{"compound": "PuNi3-type GdFe3", "space_group": "R-3m", "method": "r²SCAN", "energy of formation [eV/atom]": 0.0, "measured": "formation enthalpy = -37.2 kJ/mol (298 K, solution calorimetry in molten Al)"}